VBiO4 (C2) by HSE -> mean atomic volume 16.4 Å³/atom [experimental value: VBiO4 (Pbcn): volume = 13.51 Å³/atom (diffraction)]
Mg3HgTe4 (R3m) by GGA-PBEsol -> mean atomic volume 33.7 Å³/atom
Al2AuNaSe4 (I-4) by GGA-PBEsol -> mean atomic volume 24.9 Å³/atom
BeO (P42/mnm), +2% uniaxial strain along [110] by MN15 -> mean atomic volume 7.3 Å³/atom [experimental value: unstrained BeO (P42/mnm): volume = 6.97 Å³/atom (diffraction)]
CuZnYSi2 (I-4m2) by r2SCAN-L -> mean atomic volume 16.4 Å³/atom
SbAs5P6 (P31m) by rVV10 -> mean atomic volume 24.6 Å³/atom
Ta2Y3La2O12 (C2/m) by SevenNet-l3i5 (machine-learned potential) -> mean atomic volume 14.5 Å³/atom
C2F6S (P21/m), at 1 GPa by HSE06+D3(BJ) -> mean atomic volume 13.1 Å³/atom